Computed values

* Au3NbTe4 in P-43m: r2SCAN volume 30.9 Å³ per atom
* SnPbS$_{2}$ in Amm2, (001)-plane biaxial strain: +2%: r2SCAN+rVV10 volume 25.5 Å³ per atom
* elemental silicon-II: GFN1-xTB (tight binding) volume 16.8 Å³ per atom; vs experiment: Si (Fd-3m): volume 20.02 Å³/atom (diffraction)
* Ni$_{4}$Pt$_{2}$Fe in C2/m: PBEsol volume 12.1 Å³ per atom